DFT results

rutile (titanium dioxide), biaxially strained by +2.25% in the (001) plane, cell otherwise fixed
functional: GFN1-xTB (tight binding)
E(ε) − E(0): 7.962 meV atom⁻¹
mean in-plane normal stress in the tension-positive convention: 5.710 GPa

SnTi$_{3}$Se$_{8}$ in P$\bar{4}$, no. 81
functional: WC
CBM effective mass: 0.98 m_e

Ga6AlP3As4 in R3m, -1.5% uniaxial strain along [11-20]
functional: r²SCAN
CBM effective mass: 0.20 m_e

zinc telluride in F$\bar{4}$3m, no. 216
functional: HSE06
calculated VBM–CBM gap: 2.29 eV
lab value: band gap = 2.39 eV (2 K)

B2 RhFe in Pm$\bar{3}$m, no. 221
functional: GGA-PBEsol
ΔE$_{f}$: 0.03 eV atom⁻¹

GeSi$_{5}$C$_{6}$ in P3m1, no. 156, +3% strain along [11$\bar{2}$0], no Poisson relaxation
functional: GLLB-SC
CBM effective mass: 0.43 m_e

rock-salt HfN in Fm-3m
functional: GGA-PBE
remark: doubtful
elastic constant C$_{11}$: 578.9 GPa
lab value: C11 = 679 GPa (295 K, neutron scattering)

NiAs-type barium oxide
functional: r²SCAN
calculated smallest direct gap: 2.924 eV
lab value: BaO (NaCl type, Fm-3m): smallest direct gap = 3.98 eV (single crystal, 2 K, direct gap at X point)

Li$_{2}$I$_{3}$ in R$\bar{3}$c, no. 167
functional: LDA
volume: 27.5 Å^3/atom

AgSbTi$_{2}$O$_{6}$ in R3, no. 146, biaxially strained by -2.25% in the (0001) plane, cell otherwise fixed
functional: GGA-PBE
CBM effective mass: 1.27 m_e

MoSSe in P6$_{3}$mc, no. 186
functional: optB88-vdW
ΔE$_{f}$: -0.86 eV atom⁻¹

WMoNi5Ir in Amm2
functional: SCAN
near-Fermi-level density of states (DOS, window half-width ≈ 0.2 eV): 0.714 states/eV per atom

ordered Mg$_{0.5}$Zn$_{0.5}$O in P3m1, no. 156, -3% (10$\bar{1}$0) biaxial strain
functional: r2SCAN+D4
reciprocal of the direction-averaged inverse hole effective mass: 1.260 m_e

Co$_{2}$Cr$_{3}$O$_{8}$ in P6$_{3}$mc, no. 186
functional: PBE+U
volume: 10.3 Å^3/atom

carbon in Fd$\bar{3}$m, no. 227, -0.75% (111) biaxial strain
functional: PET-OMat-S+D3(BJ) (machine-learned potential)
volume: 5.6 Å^3/atom
lab value: unstrained C (Fd-3m): volume = 5.67 Å³/atom (323 K, diffraction)

tin dioxide in C222$_{1}$, no. 20, same cell size and shape as TiO$_{2}$
functional: GGA-PBE
softest optical mode frequency at q = 0 (negative if unstable): -67.62 1/cm

InBiS$_{2}$ in P$\bar{6}$m2, no. 187
functional: GGA-PBEsol
remark: without LO-TO splitting
maximum zone-center phonon frequency (no LO-TO splitting): 271 1/cm

Mn2NiCdSb2 in R3m
functional: PET-OMat-S (machine-learned potential)
ΔE$_{f}$: 0.11 eV atom⁻¹

Mg4Zn3O7 in C2/m, C2/m order with 52% unlike pairs
functional: GGA-PBEsol
ΔE$_{f}$: -2.21 eV atom⁻¹

MnFePtNi$_{5}$ in P4/mmm, no. 123, -1% (100) biaxial strain
functional: GGA-PBEsol
near-Fermi-level density of states (DOS, window half-width ≈ 0.2 eV): 0.805 states/eV per atom
spin polarization around the Fermi energy: -30.95 %
largest on-site spin moment: 3.251 μ_B
E(ε) − E(0): 2.167 meV atom⁻¹
mean in-plane normal stress in the tension-positive convention: -3.027 GPa

WC-type VN in P-6m2
functional: GGA-PBE
remark: without LO-TO splitting
maximum zone-center phonon frequency (no LO-TO splitting): 583 1/cm

ordered Cs$_{0.5}$Rb$_{0.5}$Cl$_{0.5}$I$_{0.5}$ in P4mm, no. 99
functional: r²SCAN
remark: doubtful
reciprocal of the direction-averaged inverse hole effective mass: 1.305 m_e

YFe$_{2}$Si$_{2}$ in I4/mmm, no. 139, -1% (001) biaxial strain
functional: PW91
near-Fermi-level density of states (DOS, window half-width ≈ 0.2 eV): 0.965 states/eV per atom

ordered Hg$_{0.5}$Cd$_{0.5}$S$_{0.5}$Te$_{0.5}$ in R3m, no. 160, under an applied pressure of 2 GPa
functional: Stillinger-Weber (force field)
volume: 28.0 Å^3/atom

orthorhombic platinum silicide in Pnma, no. 62, under an applied pressure of 6 GPa
functional: GGA-PBEsol
remark: without LO-TO splitting
maximum zone-center phonon frequency (no LO-TO splitting): 418 1/cm

CdZn3Te4 in P-43m
functional: SevenNet-0 (machine-learned potential)
VRH shear modulus G: 14.04 GPa
E$_{Hill}$: 37.78 GPa
elastic constant C$_{11}$: 52.55 GPa
elastic constant C$_{12}$: 34.95 GPa
elastic constant C$_{44}$: 19.19 GPa

TiPtS2Se2, sheet
functional: GGA-PBE
electron affinity: 5.07 eV

Mn3Ni3SbP2 in P-6, -1.2% biaxial strain in the (0001) plane
functional: GGA-PBE
lattice strain perpendicular to the (0001) planes: 1.503 %

La$_{4}$PbSb$_{2}$ in I$\bar{4}$2d, no. 122, biaxially strained by +2.4% in the (001) plane, cell otherwise fixed
functional: SCAN
calculated VBM–CBM gap: 0.00 eV

germanium selenide, isolated sheet, +3% in-plane biaxial strain
functional: GGA-PBEsol
calculated VBM–CBM gap: 1.13 eV

C14 SrMg$_{2}$ in P6$_{3}$/mmc, no. 194
functional: GGA-PBEsol
volume: 30.4 Å^3/atom
lab value: volume = 31.40 Å³/atom (diffraction)

rhombohedral BiFeO3 in R3c, -0.75% biaxial strain in the (0001) plane
functional: PBE+U
magnetic moment per atom: 0.00 μ_B/atom
lab value: BiFeO3 (perovskite): saturation moment per atom = 0.01 μB (in a saturating field, 5 K, weak ferromagnetism of canted antiferromagnet, epitaxial film, SQUID magnetometry)